How well do first-principles methods describe EuPdCd (Pnma)?

Volume. Calculations give 23.86 Å³/atom with GGA-PBE, 24.79 Å³/atom with PBE+U and 23.33 Å³/atom with r²SCAN. Measurements give 23.61 Å³/atom (diffraction).